Simulation summary

PbNiCe [P63/mmc, No. 194] was studied in HSE06, where its calculated Eg^dir equals 0.414 eV.
MnCsFrF5 [Pmmm, No. 47] was studied in HSE06, where its calculated bandgap energy equals 4.2 eV.
Within r²SCAN, UPSe [P4/nmm, No. 129] is found to have a ΔEf of -1.3 eV per atom.
CuSe [R3m, No. 160] was studied in rMGGAC, where its calculated bandgap energy equals 0.0 eV.
Within vdW-DF, Nb2PtNiCu2Al2 [P-4m2] is found to have a ΔEf of -0.4 eV per atom.
Within r²SCAN, Pb4GeS2Se3 [R-3m, No. 166] is found to have a stiffness matrix element C33 of 86.04 GPa, a stiffness matrix element C44 of 48.68 GPa, a ν (Hill average) of 0.252, a longitudinal wave speed cL in a polycrystal of 3.663 km s⁻¹, a S-wave velocity of the polycrystalline material of 2.108 km s⁻¹ and a θD from the mean sound velocity of 232.8 K.
CuCo2Ca2O5 [Amm2, No. 38] (under biaxial strain of +1% in the (001) plane) was studied in PBEsol, where its magnetization M equals 0.4 Bohr magnetons per atom.
Within PET-OMat-S (machine-learned potential), AlCo5 [P4/mmm, No. 123] is found to have a ΔEf of -0.1 eV per atom.
Within HSE06, CaSbO3 [C2/m] is found to have a mean distance d_avg of the 5 nearest atoms from the Ca site of 2.404 Å.
Within PBEsol, Cu2GeSe3 [Cmc21, No. 36] (under biaxial strain of -0.5% in the (010) plane) is found to have an atomic volume of 21 Å³ per atom. In experiments on unstrained Cu2GeSe3 (Cc), the volume is 21.48 Å³/atom (293 K, diffraction).
Ag3Ni3La2Sr [P-62m, No. 189] was studied in r²SCAN, where its atomic volume equals 22 Å³ per atom.
Within PBEsol, Al5Ni2Ru3 [P2/m, No. 10] (+1.5% biaxial strain in (001), no Poisson relaxation) is found to have a near-Fermi-level density of states (DOS, window half-width ≈ 0.2 eV) of 0.250 states/eV per atom, an E(ε) − E(0) of 7.766 meV atom⁻¹ and an avg. in-plane stress (+ = tension) of 6.508 GPa.